DFT results

DFT-r2SCAN gives Pt₂Ni₃B₂ (C2/m, #12) a volume of 10.5 Å³/atom.

r²SCAN+U predicts that V₇Li₄O₁₂ (P2₁, #4) has a volume of 9.3 Å³/atom.

DFT-r2SCAN predicts that TaMnPd6 (P4/mmm) has a volume of 15.1 Å³/atom.

r²SCAN+rVV10 gives rubidium polyphosphate (RbPO₃) (Pnma, #62) a volume of 17.1 Å³/atom. Experimentally, RbPO3 (P21/c) has a volume of 16.50 Å³/atom (diffraction).